rVV10 predicts that Sn2TeSe (space group Pmc21, no. 26) has a volume per atom of 32 Å^3/atom. MACE-MPA-0 (machine-learned potential) predicts that AuSbO2 (space group R-3m, no. 166) (at 2.5 gigapascals) has a volume per atom of 17 Å^3/atom. DFT (r2SCAN) gives Ge4InBi3Te10 (space group Pm, no. 6) a volume per atom of 33 Å^3/atom. As measured, ZnCO3 (R-3c) has a volume of 9.39 Å³/atom (diffraction). PET-MAD-S 1.6 (machine-learned potential) predicts that calcite-type ZnCO3 has a volume per atom of 9 Å^3/atom. MACE-MPA-0 (machine-learned potential) gives Co2RhNiP2 (space group P-62m, no. 189) (uniaxial [0001] strain of +1%) a volume per atom of 12 Å^3/atom. In the lab, unstrained NbCrN (P4/nmm) shows a volume of 11.36 Å³/atom (diffraction). PET-MAD-S 1.6 (machine-learned potential) gives Z-phase NbCrN (-1.5% isotropic strain within the (001) plane) a volume per atom of 11 Å^3/atom. r2SCAN+D3(BJ) gives TaNb2VO10 (space group Pm, no. 6) (uniaxial [100] strain of -0.75%) a volume per atom of 12 Å^3/atom. DFT-PBEsol predicts that ScAlN2 (space group C2/m, no. 12) (uniaxial [001] strain of -2%) has a volume per atom of 10 Å^3/atom. As measured, unstrained NiSi (Pnma) has a volume of 12.09 Å³/atom (diffraction). DFT-PBEsol predicts that NiSi (space group Pmmn) (-3% uniaxial strain along [001]) has a volume per atom of 11 Å^3/atom. GFN1-xTB (tight binding) predicts that SiGe (space group P21/m, no. 11) (-1% isotropic strain within the (001) plane) has a volume per atom of 23 Å^3/atom. DFT (r2SCAN) predicts that Ba2ZrTiO6 (space group P4/mmm, no. 123) (at 8 gigapascals) has a volume per atom of 13 Å^3/atom. PBE+U gives EuIr3Ge7 (space group R-3c) a volume per atom of 18 Å^3/atom.